First-principles data

1. tetragonal rutile tin(IV) oxide: PBEsol enthalpy of formation -1.7 eV per atom; vs lab value: formation enthalpy = -1.9956 eV/atom (tetragonal, 298 K)
2. bcc indium metal (0 0 1) surface, 11.4 Å film: PBE (remark: doubtful) electronic DOS in a window of about ±0.2 eV centered on the Fermi energy 0.539 states/eV per atom
3. SnGe3 (P3m1), substitutional P on the Sn site (P_Sn), 25% P: r²SCAN electronic DOS in a window of about ±0.4 eV centered on the Fermi energy 0.212 states/eV per atom
4. GaInN2 (0 1 0) surface (Pmc2_1), 17.5 Å film: PBE+D3 theoretical band gap 0.5 eV; vs lab value: In0.5Ga0.5N (alloy, wurtzite, P63mc): band gap = 1.75 eV (film, 295 K, optical absorption)
5. Zn5S3SeTe (1 0 0) surface (Imm2), 5.9 Å film: PBEsol surface formation energy 0.5 J/m2
6. Pd4Se (0 0 1) surface (P-42_1c), 5.6 Å film: r²SCAN vacuum work function 5.0 eV
7. Cs2Au2Br3Cl3 (Fmm2), (110) surface, 8.0 Å film: PBE (remark: doubtful: the k-mesh, or the interpolation on it, may be too coarse) mean nearest-neighbor separation 2.647 angstrom, min. internuclear distance 2.329 angstrom
8. Zn3PbSn2P6 (P-4m2), neutral P vacancy (site 3 of 3), 24-atom cell: PBE (remark: doubtful) total spin moment per cell 0.253 μB, largest local magnetic moment (spin contribution) 0.022 μB